Compound; Symmetry; System; Functional; Remark; Result; measured
InAl2AsSb2 (11-20); P3m1, no. 156; 4.4 Å film; HSE06 hybrid DFT; -; CBM depth below vacuum 3.5 eV; -
InGaAl2O6; R3, no. 146; neutral vacancy on the In sublattice, 40-atom cell, from the pure elements; MACE-MPA-0+D3(BJ) (machine-learned potential); -; E_form 7.7 eV; -
InAlPAs; Cm, no. 8; -; DFT (PBEsol); doubtful; "ε∞ (isotropic average) 10.49; long-wavelength index of refraction (isotropic average) 3.239"; -
bcc In (001); -; 7.6 Å film; DFT (PBE); -; E_surf 0.3 J/m²; In (I4/mmm): mean surface energy = 0.63 J/m² (generally measured just below melting point)
CoCu (11-20); P-6m2, no. 187; 6.1 Å film; DFT (PBE); doubtful: it includes the strain energy of another functional's geometry; E_surf 2.4 J/m²; -
TiMoAl6; C2/m, no. 12; -; EAM (force field); doubtful: it relaxed to a cell whose proportions differ from the given one's by over 8%; B0 51 GPa; -
Pd2GeSi (100); P21, no. 4; 14.8 Å film; DFT (PBE); doubtful: it includes the strain energy of another functional's geometry; E_surf 0.6 J/m²; -
SiC; P3m1, no. 156; -; DFT (PBEsol); -; mean atomic volume 11 Å³/atom; SiC (51-layer polytype, R3m): volume = 10.34 Å³/atom (diffraction)
MoO3-II; P21/m, no. 11; two-dimensional (2D) nanosheet, 1 layer; rev-vdW-DF2; -; ionization potential (IP) 8.7 eV; MoO3 (Pnma): ionisation energy = 9.5 eV
Pd (001); Fm-3m, no. 225; 11.7 Å film; vdW-DF-cx; -; E_surf 2.1 J/m²; Pd (fcc, Fm-3m): mean surface energy = 2.1 J/m²
HfZrVSe6; P3m1; sheet, 2 layers; PBE+D3(BJ); -; calculated energy gap 0.0 eV; -
Zr2PtCu (110); P4/mmm, no. 123; 7.0 Å film; DFT (PBEsol); -; DOS near EF (about ±0.2 eV) 1.223 states/eV per atom; -
W2GeSi3 (001); Imma, no. 74; 12.0 Å film; DFT (PBE); -; "mean NN distance 2.582 Å; slab thickness between the outermost nuclei 11.22 Å; min. internuclear distance 2.466 Å"; -
GeSb2Te4; R-3m; -; DFT (PBEsol); -; mean atomic volume 29 Å³/atom; -
BiSbTe3; C2/m, no. 12; two-dimensional (2D) nanosheet, 1 layer; PBE+D3; -; harmonic average of the effective mass of holes over crystal directions 0.726 m_0; -
Al6As5P; Cm, no. 8; -; DFT (PBE); -; calculated min. direct gap 1.719 eV; -